Calculated properties

LiCNS (space group Pnma, no. 62), Se at the S position, 1 in 16 | HSE06 hybrid DFT | unit cell dimension a: 12.62 Å | unit-cell parameter b: 3.716 Å | length of lattice vector c: 5.307 Å | average distance from the dopant site to its nearest neighbor: 1.779 Å | per-atom volume change ΔV/V$_0$: 0.817 %
chalcopyrite CdGeP$_2$ (space group I$\bar{4}$2d, no. 122), Sn at the Ge position, 1 in 8 | r2SCAN meta-GGA | unit cell dimension a: 5.786 Å | length of lattice vector c: 10.92 Å | ⟨d⟩ from the doped site to its 4 NNs: 2.498 Å | per-atom volume change ΔV/V$_0$: 1.654 %
Sr$_2$Ga$_3$ (space group Fdd2, no. 43) | r2SCAN meta-GGA | unit cell dimension a: 10.48 Å | unit-cell parameter b: 15.80 Å | length of lattice vector c: 6.330 Å
Cd$_6$S$_5$Se (space group P$\bar{4}$m2, no. 115) | r2SCAN meta-GGA | unit cell dimension a: 4.192 Å | length of lattice vector c: 17.76 Å
ScZrRuIn (space group P4mm, no. 99), Ti at the Sc position, 1 in 8 | r2SCAN meta-GGA | unit cell dimension a: 3.231 Å | length of lattice vector c: 7.410 Å | ⟨d⟩ from the doped site to its 13 NNs: 3.001 Å | per-atom volume change ΔV/V$_0$: -0.753 %
NiAuSn$_2$ (space group Pmmn, no. 59) | r2SCAN meta-GGA | unit cell dimension a: 3.920 Å | unit-cell parameter b: 4.516 Å | length of lattice vector c: 9.027 Å | crystal density: 10.25 g/cm³ | mean nearest-neighbour (NN) spacing: 2.637 Å | shortest interatomic contact: 2.592 Å
HoNi2Ge2 (space group I4/mmm) | GGA-PBEsol (remark: not the ground state) | unit cell dimension a: 3.990 Å | length of lattice vector c: 9.850 Å | crystal density: 9.053 g/cm³ | mean nearest-neighbour (NN) spacing: 2.481 Å | shortest interatomic contact: 2.328 Å [lab value: a = 4.021, c = 9.757 Å (CeAl2Ga2 type)]
Sc$_4$PtCu$_2$Al (space group R$\bar{3}$m, no. 166) | r2SCAN meta-GGA | unit cell dimension a: 4.640 Å | length of lattice vector c: 22.93 Å
PrGeSi (space group Imma, no. 74) | GGA-PBEsol (remark: doubtful) | unit cell dimension a: 4.046 Å | length of lattice vector c: 14.89 Å
CaMg$_8$Pd$_4$ (space group C2/m, no. 12) | r2SCAN meta-GGA | unit cell dimension a: 10.94 Å | unit-cell parameter b: 9.378 Å | length of lattice vector c: 5.671 Å
ordered Mg$_{0.875}$Zn$_{0.125}$O (space group P4/mmm, no. 123) | HSE06 hybrid DFT | unit cell dimension a: 4.211 Å | length of lattice vector c: 8.426 Å
ordered Ge$_{0.2}$Si$_{0.8}$C (space group C2, no. 5), Sn at the Ge position, 1 in 4 | r2SCAN meta-GGA | unit cell dimension a: 9.987 Å | unit-cell parameter b: 4.482 Å | length of lattice vector c: 7.053 Å | ⟨d⟩ from the doped site to its 2 NNs: 2.154 Å | per-atom volume change ΔV/V$_0$: 1.417 %
Ti$_2$IrRhNi$_2$Al$_2$ (space group P$\bar{4}$m2, no. 115) | r2SCAN meta-GGA | unit cell dimension a: 4.217 Å | length of lattice vector c: 6.045 Å
HfTi2NbN4 (space group Cmmm) | r2SCAN meta-GGA | unit cell dimension a: 6.185 Å | unit-cell parameter b: 8.719 Å | length of lattice vector c: 3.091 Å
RbCl$_3$ (space group R$\bar{3}$m, no. 166), Se at the Cl position (4-fold site), 1 in 24 | r2SCAN meta-GGA | unit cell dimension a: 5.409 Å | length of lattice vector c: 21.16 Å | average distance from the dopant site to its nearest neighbor: 2.137 Å | per-atom volume change ΔV/V$_0$: 1.633 %
Ta$_7$Mo (space group Cmmm, no. 65), Hf at the Ta position (next to 8 Ta), 7.14% Hf | r2SCAN meta-GGA | unit cell dimension a: 6.625 Å | unit-cell parameter b: 13.15 Å | length of lattice vector c: 3.289 Å | ⟨d⟩ from the doped site to its 8 NNs: 2.902 Å | per-atom volume change ΔV/V$_0$: 1.318 %
Na$_2$AgPbCl$_6$ (space group R3, no. 146) | r2SCAN meta-GGA | unit cell dimension a: 6.932 Å | length of lattice vector c: 18.85 Å
Al$_5$P$_2$AsSb$_2$ (space group Imm2, no. 44) | HSE06 hybrid DFT | unit cell dimension a: 4.091 Å | unit-cell parameter b: 20.48 Å | length of lattice vector c: 5.780 Å | crystal density: 3.535 g/cm³ | mean nearest-neighbour (NN) spacing: 2.450 Å | shortest interatomic contact: 2.389 Å
FeCo$_2$Ga (space group Fm$\bar{3}$m, no. 225), In at the Fe position, 1 in 8 | r2SCAN meta-GGA | unit cell dimension a: 5.712 Å | ⟨d⟩ from the doped site to its 8 NNs: 2.553 Å | per-atom volume change ΔV/V$_0$: 2.177 %
LiEuPSe4 (space group Ama2) | GGA-PBEsol | unit cell dimension a: 9.643 Å | unit-cell parameter b: 9.727 Å | length of lattice vector c: 7.217 Å [lab value: a = 10.559, b = 10.415, c = 6.492 Å (crystal structure refinement, on the paper's own axes)]
ordered InP$_{0.75}$Sb$_{0.25}$ (space group Pmm2, no. 25), Fe at the In position (next to 2 P and 2 Sb), 1 in 16 | r2SCAN meta-GGA | unit cell dimension a: 4.174 Å | unit-cell parameter b: 8.554 Å | length of lattice vector c: 6.112 Å | ⟨d⟩ from the doped site to its 4 NNs: 2.469 Å | per-atom volume change ΔV/V$_0$: -2.135 %
ordered ZnSe$_{0.25}$Te$_{0.75}$ (space group P$\bar{4}$3m, no. 215), Al at the Zn position, 1 in 16 | r2SCAN meta-GGA | unit cell dimension a: 6.025 Å | ⟨d⟩ from the doped site to its 4 NNs: 2.610 Å | per-atom volume change ΔV/V$_0$: 1.073 %
MnC2O6 (space group R-3) | r²SCAN+rVV10 | unit cell dimension a: 4.541 Å | length of lattice vector c: 15.03 Å | crystal density: 3.247 g/cm³ | mean nearest-neighbour (NN) spacing: 1.349 Å | average spacing between neighboring layers: 5.011 Å
Hf3Ti2VN6 (space group P3m1), Ru substituting for V, 1 in 4 | GGA-PBEsol | unit cell dimension a: 3.092 Å | length of lattice vector c: 14.92 Å | ⟨d⟩ from the doped site to its 6 NNs: 2.131 Å | per-atom volume change ΔV/V$_0$: 0.689 %
TiMoCN (space group P$\bar{3}$m1, no. 164) | r2SCAN meta-GGA | unit cell dimension a: 2.916 Å | length of lattice vector c: 11.02 Å
HfNi$_2$Cu (space group I4/mmm, no. 139), Sc at the Hf position, 1 in 8 | r2SCAN meta-GGA | unit cell dimension a: 3.789 Å | length of lattice vector c: 7.249 Å | ⟨d⟩ from the doped site to its 12 NNs: 2.643 Å | per-atom volume change ΔV/V$_0$: -0.179 %
SrCuNiF6 (space group C2) | HSE06 hybrid DFT | unit cell dimension a: 5.443 Å | unit-cell parameter b: 8.949 Å | length of lattice vector c: 5.243 Å | crystal density: 4.215 g/cm³ | mean nearest-neighbour (NN) spacing: 2.002 Å | β (conventional cell): 92.06 degrees
TaTi2Sn2Se10 (space group P3m1) | r²SCAN+D3(BJ) | unit cell dimension a: 3.654 Å | length of lattice vector c: 30.78 Å
Au$_4$Ag$_3$Al (space group P4/mmm, no. 123) | r2SCAN meta-GGA | unit cell dimension a: 2.983 Å | length of lattice vector c: 15.34 Å | crystal density: 13.85 g/cm³ | mean nearest-neighbour (NN) spacing: 2.811 Å | shortest interatomic contact: 2.680 Å
ordered W$_{0.2}$Mo$_{0.8}$Se$_2$ (space group Cm, no. 8) | r²SCAN+D3(BJ) | unit cell dimension a: 13.14 Å | unit-cell parameter b: 3.304 Å | length of lattice vector c: 14.85 Å | crystal density: 7.336 g/cm³ | mean nearest-neighbour (NN) spacing: 2.524 Å | β (conventional cell): 107.6 degrees
Zr$_3$S$_3$Se$_2$Te (space group Cm, no. 8) | HSE06+D3 | unit cell dimension a: 19.43 Å | unit-cell parameter b: 3.750 Å | length of lattice vector c: 6.397 Å | crystal density: 4.673 g/cm³ | mean nearest-neighbour (NN) spacing: 2.608 Å | β (conventional cell): 92.47 degrees
ScRhGe (space group Pnma, no. 62), Hf at the Sc position, 1 in 8 | r2SCAN meta-GGA | unit cell dimension a: 6.530 Å | unit-cell parameter b: 4.099 Å | length of lattice vector c: 7.435 Å | ⟨d⟩ from the doped site to its 16 NNs: 3.102 Å | per-atom volume change ΔV/V$_0$: -0.311 %